Calculated properties

Q: What does LDA give for tetragonal MgCo2In (P4/mmm, no. 123) (remark: doubtful: it includes the strain energy of another functional's geometry)?
A: The enthalpy of formation is 0.1 eV atom⁻¹.

Q: What does PBEsol give for tetragonal TiRu (P4/nmm, no. 129)?
A: The enthalpy of formation is -0.3 eV atom⁻¹.
In experiments on TiRu (Pm-3m), the formation enthalpy is -154 kJ/mol (by calorimetry).

Q: What does PBEsol give for hexagonal YPtNiIn (P6_3mc, no. 186)?
A: The enthalpy of formation is -0.7 eV atom⁻¹.

Task: estimate the LDA result for tetragonal Ba2MgCu3P4 (P-4m2, no. 115) (remark: doubtful: it includes the strain energy of another functional's geometry).
Answer: enthalpy of formation -0.7 eV atom⁻¹